Calculated properties

Task: estimate the LDA result for substitutional Si on the Ga site (Si_{Ga}) (site 2 of 2) in trigonal In3Ga2Al3N8 in P3m1 (1 out of 6) (remark: doubtful: it includes the strain energy of another functional's geometry).
Answer: energy of substitution -0.51 eV

Task: estimate the r2SCAN result for orthorhombic LiAg3Pd2H4 in Amm2.
Answer: enthalpy of formation -0.06 eV/atom

Task: estimate the r2SCAN result for substitutional B on the C site (B_{C}) (site 4 of 4) in monoclinic Sn2Si3C4Ge in Cm (1 out of 12).
Answer: energy of substitution -0.35 eV

Q: What does optB88-vdW give for a neutral Se vacancy (V_{Se}) (site 3 of 4) in monoclinic Sn3PtSe8 in P2/m (24-site supercell, all Δμ = 0 relative to the elemental phases)?
A: The ΔEf is 1.07 eV.

Q: What does PBE+D3(BJ) give for the (11-20) face of hexagonal CaAgAs in P63/mmc (8.8 Å thick)?
A: The ionisation energy is 3.71 eV.

Q: What does PBE give for Zn4Se3S in P-43m (remark: doubtful: it includes the strain energy of another functional's geometry)?
A: The E_mix (ref. ZnS and ZnSe, both F-43m) is 7.257 meV per atom.

Q: What does PET-OMAD-S (machine-learned potential) give for a neutral Y vacancy (V_{Y}) in AuCu3-type YIn3 (In-rich case, periodic cell with 32 atoms)?
A: The ΔEf is 0.40 eV.

Task: estimate the PBEsol result for the (0001) face of β-Sn3N4 in P63/m (8.6 Å thick).
Answer: γ_surf 1.72 J/m^2

In experiments on bulk Ta2O5 (Amm2), the band gap is 4.0 eV (powder, diffuse reflectance).
Q: What does PBEsol give for the (010) face of orthorhombic Ta2O5 in Cmmm (6.6 Å thick)?
A: The computed smallest valence-to-conduction band gap at the same k-point is 2.940 eV.

Task: estimate the PET-MAD-S 1.6 (machine-learned potential) result for substitutional Pb on the Ti site (Pb_{Ti}) (site 2 of 2) in orthorhombic Ti2HfCN2 in Imm2 (1 out of 10).
Answer: energy of substitution 7.78 eV

Q: What does PBE+D3(BJ) give for rhombohedral Bi4Te5Se in R3m?
A: The bulk modulus is 38 GPa.

Task: estimate the LDA result for a sheet of W2Se3S in Cm (2 layers) (remark: doubtful).
Answer: ionisation energy 4.95 eV